formula, space group, system, functional, result, experiment
HfSn3S8, R-3m, -, PW91, heat of formation -0.70 eV per atom, -
In3GaSe3S, -, "2D sheet, biaxial in-plane strain ε = +1.5%", GGA-PBEsol, average electron effective mass 0.18 mₑ, -
Ta2C, "Fd-3m, #227", -, PET-OMAD-S (machine-learned potential), heat of formation -0.55 eV per atom, Ta2C (P-3m1): formation enthalpy -202.92 kJ/mol (298 K)
B20 NiSi, "P2_13, #198", +1.5% uniaxial strain parallel to [110], SevenNet-0 (machine-learned potential), volume per atom 11.5 Å³/atom, unstrained NiSi (Pnma): volume 12.15 Å³/atom (diffraction)
Au2CuInSn4, P2/m, +2.25% uniaxial strain along [100], WC, DOS near E_F (about ±0.2 eV) 0.433 states/eV per atom, -
ordered In0.5Al0.5N, "R-3m, #166", -, r²SCAN, softest optical mode frequency at q = 0 (negative if unstable) 112.3 cm^-1, -
Re2CoSi, "F-43m, #216", keeping the Mn2CoSi lattice, GGA-PBE, average nearest-neighbor distance ⟨d_NN⟩ 2.433 Å; ⟨d⟩ from the Re site to its 8 NNs 2.433 Å, -
ordered Al0.25Ga0.75N, "P3m1, #156", -0.75% uniaxial strain parallel to [11-20], GGA-PBE, hole conductivity effective mass (directional harmonic mean) 0.533 mₑ, -